Calculated properties

LDA gives MgHf15C8N8 (No. 1) a G of 204 GPa and a modulus of elasticity of 489 GPa.

r2SCAN+rVV10 gives UO2(SO4) (P-1) a G of 20 GPa and a modulus of elasticity of 47 GPa.

r2SCAN predicts that Re7NiSi8 (R3) has a G of 113 GPa and a modulus of elasticity of 294 GPa.

r2SCAN+rVV10 predicts that alpha-cristobalite silicon dioxide has a G of 42 GPa and a modulus of elasticity of 71 GPa. When it is measured, the shear modulus is 39.1 GPa (single crystal, Brillouin scattering) and the Young's modulus is 65 GPa (low cristobalite, 296 K).

r2SCAN predicts that MgPt2Cu (No. 123) has a G of 70 GPa and a modulus of elasticity of 185 GPa.

r2SCAN predicts that SrIrO3 (P6322) has a G of 40 GPa and a modulus of elasticity of 105 GPa.

r2SCAN gives ZrRhGe (No. 216) a G of 37 GPa and a modulus of elasticity of 102 GPa.

r2SCAN+rVV10 gives Ga2Te2S (No. 9) a G of 19 GPa and a modulus of elasticity of 48 GPa.

r2SCAN gives Ti3W2Si3C (No. 193) a G of 136 GPa and a modulus of elasticity of 337 GPa.

r2SCAN+rVV10 gives LuN (Fm-3m) a G of 159 GPa and a modulus of elasticity of 372 GPa.

r2SCAN gives ordered Sr0.5Ca0.5Be2Al2N4 (No. 83) a G of 125 GPa and a modulus of elasticity of 303 GPa.

r2SCAN+U+rVV10 predicts that sodium cuprate(III) (NaCuO2) (No. 12) has a G of 41 GPa and a modulus of elasticity of 104 GPa.

r2SCAN predicts that MgHfZr2N4 (I4/mmm) has a G of 178 GPa and a modulus of elasticity of 429 GPa.

r2SCAN+rVV10 predicts that CsPt3Ga4 (No. 166) has a G of 24 GPa and a modulus of elasticity of 63 GPa.

r2SCAN gives ordered Ta0.5Nb0.5B (No. 38) a G of 220 GPa and a modulus of elasticity of 525 GPa.

r2SCAN+rVV10 predicts that Zn2TeSe (I-42d) has a G of 27 GPa and a modulus of elasticity of 71 GPa.

r2SCAN gives MnCu3As2 (P4mm) a G of 32 GPa and a modulus of elasticity of 87 GPa.

r2SCAN+rVV10 predicts that BSI (No. 29) has a G of 24 GPa and a modulus of elasticity of 59 GPa.

PBEsol predicts that CaAgP (P63/mmc) has a G of 39 GPa and a modulus of elasticity of 99 GPa.

r2SCAN+rVV10 predicts that LiIn3As2Te2 (No. 115) has a G of 17 GPa and a modulus of elasticity of 46 GPa.

r2SCAN+U gives Mg4Mo2O9 (No. 15) a G of 72 GPa and a modulus of elasticity of 188 GPa.

r2SCAN gives TaPd2 (No. 139) a G of 64 GPa and a modulus of elasticity of 176 GPa.

r2SCAN+rVV10 predicts that Mg2SnTe4 (No. 82) has a G of 14 GPa and a modulus of elasticity of 35 GPa.

r2SCAN+rVV10 gives CdSnO2(OH)2 (No. 12) a G of 30 GPa and a modulus of elasticity of 82 GPa.